formula & symmetry & system & functional & remark & result & experiment \\
\hline
In2AlP2As & P3m1 & neutral Al-on-In antisite (site 3 of 4), 48-atom cell & M08-HX & - & calculated widest gap in the density of states around EF 3.642 eV; calculated energy of the lowest unoccupied state relative to the highest occupied state 3.642 eV & - \\
SrBi2O4 & C2/m & Br substituting for O (site 3 of 4), 1 in 16 & DFT-PBEsol & - & calculated widest gap in the density of states around EF 2.166 eV; calculated energy of the lowest unoccupied state relative to the highest occupied state 0.000 eV & - \\
rhombohedral Ba2LaRuO6 & #148 & Lu-on-Ba substitution, on 1 of 6 sublattice sites & PBE0 & not the ground state; doubtful & calculated widest gap in the density of states around EF 1.139 eV & - \\
orthorhombic Cs2Li4AsSb & #25 & Pt-on-Li substitution (next to 1 As, 3 Li and 2 Sb), on 1 of 16 sublattice sites & DFT (r2SCAN) & doubtful & calculated widest gap in the density of states around EF 0.422 eV & - \\
trigonal SnGeSe2 & #156 & neutral Ge antisite on the Sn site (site 2 of 3), supercell size: 36 atoms & PBE0 & - & calculated widest gap in the density of states around EF 1.142 eV; calculated energy of the lowest unoccupied state relative to the highest occupied state 1.142 eV & - \\
SnGe2Te3 & Cm & - & DD-RSH-CAM & - & calculated widest gap in the density of states around EF 0.456 eV; calculated energy of the lowest unoccupied state relative to the highest occupied state 0.456 eV & - \\
monoclinic K2HTiF7 & #11 & O-on-F substitution (site 2 of 5), on 1 of 28 sublattice sites & DD-r²SCANH & - & calculated widest gap in the density of states around EF 8.310 eV; calculated energy of the lowest unoccupied state relative to the highest occupied state 8.310 eV; total spin magnetic moment of the cell 1 μ_B & - \\
SnBr2 & Pnma & neutral Br vacancy (2-fold site), 24-atom cell & hybrid DFT (HSE06) & - & calculated widest gap in the density of states around EF 1.584 eV; calculated energy of the lowest unoccupied state relative to the highest occupied state 0.929 eV; total spin magnetic moment of the cell 1 μ_B; largest atomic spin magnetic moment 0.182 μ_B & undoped SnBr2 (Pnma): band gap 3.4 eV (powder, 300 K, diffuse reflectance) \\
rhombohedral Sr2TeBr2 & #166 & neutral interstitial H atom, supercell size: 35 atoms & HSE06+D3(BJ) & doubtful & calculated widest gap in the density of states around EF 1.818 eV & - \\
tetragonal Zn2SnSe4 & #111 & neutral Se-site vacancy, supercell size: 28 atoms & HISS & - & calculated widest gap in the density of states around EF 1.880 eV; calculated energy of the lowest unoccupied state relative to the highest occupied state 1.880 eV & - \\
trigonal KAgRuCl6 & #149 & - & DFT (r2SCAN) & doubtful: the run may have ended in a false, metastable or unconverged electronic or spin state & calculated widest gap in the density of states around EF 1.230 eV; calculated energy of the lowest unoccupied state relative to the highest occupied state 0.000 eV & - \\
orthorhombic TlGaO2 & #46 & In-on-Tl substitution, on 1 of 8 sublattice sites & DFT-PBEsol & - & calculated widest gap in the density of states around EF 1.579 eV; calculated energy of the lowest unoccupied state relative to the highest occupied state 1.579 eV & - \\